With PET-OMAD-S (machine-learned potential), we obtain for tetragonal LuNbO4 (#115) an average volume per atom of 11.1 Å3/atom.
Calculations on orthorhombic SiGe (#44) with SevenNet-0 (machine-learned potential) yield an average volume per atom of 21.8 Å3/atom.
With SevenNet-l3i5 (machine-learned potential), we obtain for tetragonal Pd2GeSi (#123) (8 GPa) (remark: doubtful: it relaxed to a cell whose proportions differ from the given one's by over 8%) an average volume per atom of 14.7 Å3/atom.
Calculations on tetragonal YGaN2 (#115) with SevenNet-0 (machine-learned potential) yield a Hill shear modulus of 34.65 GPa, a Young's modulus (Voigt–Reuss–Hill average) of 94.15 GPa, an elastic stiffness constant C11 of 181.8 GPa, an elastic stiffness constant C12 of 64.03 GPa, an elastic stiffness constant C13 of 95.17 GPa and an elastic stiffness constant C33 of 130.8 GPa.
Calculations on Pd2Si (P-62m) (+2.4% uniaxial strain along [1-100], other dimensions held) with DFT (r2SCAN) yield a near-Fermi-level density of states (DOS, window half-width ≈ 0.2 eV) of 0.207 states/eV per atom, a total energy per atom referenced to zero strain of 5.957 meV/atom and an applied uniaxial stress (σ > 0 for tension) of 5.450 GPa.
With GLLB-SC, we obtain for hexagonal TiO2 (#180) ((10-10) biaxial strain, ε = -2%) an electron band mass of 1.45 mₑ. When unstrained TiO2 (anatase, I41/amd) is measured, the electron mass is 1 m_e (single crystal).
With PET-MAD-S 1.6 (machine-learned potential), we obtain for Y2GaScN4 (P3m1) (at 3 GPa) an average volume per atom of 14.9 Å3/atom.
With MS2, we obtain for normal spinel MnGa2O4 (remark: doubtful) a hole effective mass (harmonic mean over directions) of 3.541 mₑ.
With DFT (r2SCAN), we obtain for orthorhombic Sr2HfTiO6 (#25) ((010) biaxial strain, ε = -1.5%) an a of 3.966 angstrom, a lattice parameter b of 8.037 angstrom, a unit-cell edge length c of 3.996 angstrom, a density ρ of 6.487 g/cm3, an average nearest-neighbor distance ⟨d_NN⟩ of 2.104 angstrom and a minimum first-shell distance around Ti of 1.887 angstrom.
Calculations on trigonal S (#152) with DFT-PBE yield a computed lowest direct band-gap energy E_dir of 2.617 eV.
Calculations on orthorhombic KLaTi2O6 (#38) with DFT-PBEsol yield a first-shell Ti bond distance (max.) of 1.999 angstrom.
With vdW-DF-cx, we obtain for gray selenium (Se) ((10-10) biaxial strain, ε = -1.2%) an average volume per atom of 24.0 Å3/atom. In the lab, unstrained Se (P3221) shows a volume of 27.10 Å³/atom (diffraction).
Calculations on wurtzite InP with DFT (r2SCAN) yield a Hill shear modulus of 34.30 GPa, a Young's modulus (Voigt–Reuss–Hill average) of 88.13 GPa, a relative energy vs. the sphalerite-type polymorph of 5.45 meV/atom, an isotropic Poisson ratio (VRH) of 0.285 and an empirical-model Hv of 5.179 GPa. When InP (F-43m) is measured, the microindentation hardness is 435 kgf/mm². When InP (zincblende, F-43m) is measured, the shear modulus is 36.5 GPa (isotropic polycrystal average), the Young's modulus is 93.8 GPa (isotropic polycrystal average) and the Poisson's ratio is 0.369 (single crystal, 300 K, stress and transverse strain within {111} plane, from measured elastic constants, ultrasonic wave velocities).
With PET-OMat-S (machine-learned potential), we obtain for a sheet of VSSe (+0.5% biaxial strain in its plane) a total energy per atom referenced to zero strain of 0.486 meV/atom and a mean in-plane stress (σ_xx + σ_yy)/2 (negative in compression) of 0.505 N/m.
With DFT-PBEsol, we obtain for SnAl2SiO6 (R3) an electron band mass of 0.69 mₑ.
With MS2, we obtain for RuSi (P213) (on the lattice of CoSi) a computed lowest direct band-gap energy E_dir of 0.408 eV.
Calculations on SnSi4C (P3m1) (+0.8% biaxial strain in the (0001) plane) with SCAN (remark: doubtful) yield a near-Fermi-level density of states (DOS, window half-width ≈ 0.2 eV) of 0.146 states/eV per atom.
Calculations on trigonal Al3NPAs (#156) ((0001) biaxial strain, ε = -1%) with MACE-MPA-0 (machine-learned potential) yield an average volume per atom of 17.5 Å3/atom.
With DFT-PBEsol, we obtain for a two-dimensional crystal of Sb2Se3 (uniaxial strain of +4% parallel to the shortest primitive vector) an E_vac − E_VBM of 5.31 eV.
With DFT-PBEsol, we obtain for monoclinic Ag3In4Sb (#6) a near-Fermi-level density of states (DOS, window half-width ≈ 0.2 eV) of 0.367 states/eV per atom.
With DFT-PBEsol, we obtain for Cd6S3Se2Te (Cm) an average volume per atom of 27.4 Å3/atom.
With DFT-PBEsol, we obtain for orthorhombic Pb2SnS2Se (#44) (+2% [100] uniaxial strain) an a of 4.253 angstrom, a lattice parameter b of 5.916 angstrom, a unit-cell edge length c of 12.39 angstrom, a density ρ of 7.205 g/cm3, an average nearest-neighbor distance ⟨d_NN⟩ of 2.925 angstrom and a minimum first-shell distance around Pb of 2.926 angstrom.
Calculations on hexagonal Cu3O2Se (#187) (7.5 GPa) with DFT-PBEsol yield a near-Fermi-level density of states (DOS, window half-width ≈ 0.4 eV) of 0.499 states/eV per atom.
Calculations on Al2PN (R3m) with DFT-PBE yield a bulk modulus of 111 GPa.